DFT results

Q: What does PW91 give for PdPtGe (Amm2, No. 38)?
A: The electronic DOS in a window of about ±0.2 eV centered on the Fermi energy is 0.241 states/eV per atom.

Q: What does MS2 give for a freestanding sheet of TiZrBi2Br2 (remark: doubtful)?
A: The electronic DOS in a window of about ±0.2 eV centered on the Fermi energy is 0.441 states/eV per atom.

Q: What does LDA give for IrCu2Al3 (Cmmm, No. 65) (+3.6% (001) biaxial strain, out-of-plane dimension fixed)?
A: The electronic DOS in a window of about ±0.2 eV centered on the Fermi energy is 0.281 states/eV per atom, the E(ε) − E(0) is 35.06 meV per atom and the avg. in-plane stress (+ = tension) is 10.89 GPa.

Task: estimate the AM05 result for FeNi (R-3m, No. 166).
Answer: electronic DOS in a window of about ±0.2 eV centered on the Fermi energy 0.907 states/eV per atom, average electron speed at the Fermi level 3.496 10⁵ m/s, spin polarisation in the vicinity of the Fermi level -46.35 %, largest single-site spin moment (m_max) 2.394 μB and energy per atom referenced to the CsCl-type structure -93.85 meV per atom
When FeNi (alloy, Fm-3m) is measured, the ordered moment is 2.6 μB (for Fe, neutron diffuse scattering).